We ran DFT (r2SCAN) on La2PdCuO6 (R-3) (+1% biaxial strain in the (0001) plane) and found that its strain normal to the (0001) plane is -1.003 %.
When LuTaSe4 (P2/c, no. 13) is calculated with DFT-PBEsol, the hole mass (harmonic mean over directions) is 0.255 m_e.
When cubic perovskite KTaO3 ((110)-plane biaxial strain: -1%) is calculated with DD-PBE0, the calculated band gap is 3.66 eV. Experiment gives unstrained KTaO3 (Pm-3m) a band gap of 3.55 eV (295 K, spectroscopic ellipsometry).
We ran hybrid DFT (HSE06) on Sr2AuAl (Amm2) and found that its transverse speed of sound in a polycrystal is 1.594 km/s and its elastic Debye temperature is 166.9 K.